crystal	space group	case	functional	remark	result	observed
ordered Mg<sub>0.25</sub>Hg<sub>0.75</sub>S	P-4m2, #115	-	DFT-PBEsol	-	bulk modulus B 59 GPa	-
ZrAg<sub>5</sub>Sb	P4/mmm, #123	-	hybrid DFT (HSE06)	-	volume per atom 20.9 Å³/atom	-
zinc fluorotitanate	Fm-3m, #225	-	RPA@r2SCAN	-	ΔH<sub>f</sub> -3.10 eV/atom	-
ordered Mg<sub>0.5</sub>Zn<sub>0.5</sub>O	P-4m2, #115	-	hybrid DFT (HSE06)	-	calculated minimum direct band gap 3.551 eV	Mg0.5Zn0.5O (alloy, P63mc): band gap = 4.5 eV (film)
In<sub>5</sub>N<sub>4</sub>P	R3m, #160	-0.75% axial strain in the [0001] direction	PET-OMat-S (machine-learned potential)	-	volume per atom 17.8 Å³/atom	-
NiPt<sub>2</sub>Au<sub>9</sub>	C2/m, #12	-	DFT (r2SCAN)	-	wavenumber of the lowest-lying optical phonon at the Brillouin zone centre (negative if imaginary) 37.12 cm⁻¹	-
TaWMo<sub>2</sub>Si<sub>8</sub>	Pmmm, #47	-	HSEsol	-	volume per atom 13.4 Å³/atom	-
CoPd<sub>7</sub>	Fm-3m, #225	-	HSE12	doubtful	magnetic moment 0.61 μB per atom	-
La<sub>2</sub>Zn<sub>2</sub>AsSbO<sub>2</sub>	P4mm, #99	-	MACE-MPA-0 (machine-learned potential)	-	wavenumber of the lowest-lying optical phonon at the Brillouin zone centre (negative if imaginary) 50.15 cm⁻¹	-
BaCuAl2	R-3m	-	HSE12s	-	calculated band gap 0.00 eV	-
SC16 gallium monoarsenide	Pa-3, #205	-	DFT-PBEsol	-	volume per atom 20.8 Å³/atom	GaAs (F-43m): volume = 22.59 Å³/atom (diffraction)
PdIn	R-3m, #166	-	AM05	-	density of states within about 0.2 eV of the Fermi energy 0.395 states/eV per atom; ⟨v<sub>F</sub>⟩ 8.166 10⁵ m/s; isotropically averaged Drude plasma energy 6.946 eV; bare in-plane plasma frequency ω<sub>p</sub>,ab 6.174 eV; unscreened plasma frequency along c 8.276 eV; orientation-averaged ρλ product 10.25 10⁻¹⁶ Ω m²	-